Calculated properties

CsVI₃ (space group P6₃/mmc, no. 194) by DFT-PBEsol (remark: not the ground state) -> volume per atom 37.4 Å3/atom; vs experimental value: volume 38.72 Å³/atom (diffraction)
Sc₃SnO (space group Pm-3m, no. 221) by OFR2 -> density of states N(E) averaged over approximately EF ± 0.4 eV 0.968 states/eV per atom
Rb₃KAg₂P₂ (space group Pm, no. 6), substitutional cadmium impurity at the silver site, substitution level 1/8 by DFT-r2SCAN -> ΔE_sub 0.86 eV
BiF3 (space group P-3c1), (0001) surface, 7.2 Å film by DFT-HSE06 -> surface energy γ 0.29 J/m^2
KBiSTe (space group R3m), (11-20) surface, 4.3 Å film by DFT-HSE06 -> calculated bandgap 2.65 eV
(001) dilanthanum triselenide surface (space group P2₁/m, no. 11), 8.4 Å thick layer by OFR2 -> calculated smallest valence-to-conduction band gap at the same k-point 1.337 eV; vs experimental value: bulk La2Se3 (I-43d): band gap 2.3 eV
ZnHgSe2 (space group Cm) by r²SCAN+SOC -> E_form -0.54 eV/atom
NbCrN (space group P4/nmm, no. 129), substitutional selenium impurity at the nitrogen site, substitution level 1/8 by optB88-vdW -> density of states N(E) averaged over approximately EF ± 0.4 eV 0.453 states/eV per atom
LaYPS (space group R3m), (11-20) surface, 10.1 Å film by DFT-r2SCAN -> work function 2.58 eV
Mg₆MnFeO₈ (space group P4/mmm, no. 123), substitutional sulfur impurity at the oxygen site (next to 6 Mg), substitution level 1/16 by PBEsol+DMFT -> largest screened d-shell local moment in the paramagnetic phase 4.822 μB, instantaneous d-shell moment (maximum over sites) 4.839 μB
TaPt₂S₃Se₃ (space group P3m1, no. 156), neutral interstitial oxygen atom, simulation box of 36 atoms by HSEsol -> density of states N(E) averaged over approximately EF ± 0.4 eV 0.100 states/eV per atom
ZrPtSe2Te2 (space group P-3m1) by DFT-HSE06 -> density of states N(E) averaged over approximately EF ± 0.4 eV 0.208 states/eV per atom
ScZnIn (space group P63mc), (11-20) surface, 6.7 Å film by DFT-PBEsol -> surface energy γ 1.40 J/m^2
RbScS₂ (space group R-3m, no. 166) by DFT-r2SCAN -> volume per atom 24.3 Å3/atom; vs experimental value: volume 23.98 Å³/atom (293 K, diffraction)
In₅N₂PAs₂ (space group R3m, no. 160) by PET-OMAD-S (machine-learned potential) -> lowest optical-branch frequency at the BZ center (negative for an imaginary mode) 30.94 cm⁻¹
BeZnTe₂ (space group Cm, no. 8), neutral missing tellurium atom (site 3 of 4), simulation box of 32 atoms by DFT-HSE06 -> calculated largest gap near EF 2.430 eV, calculated HOMO-LUMO energy gap ΔEHL 2.430 eV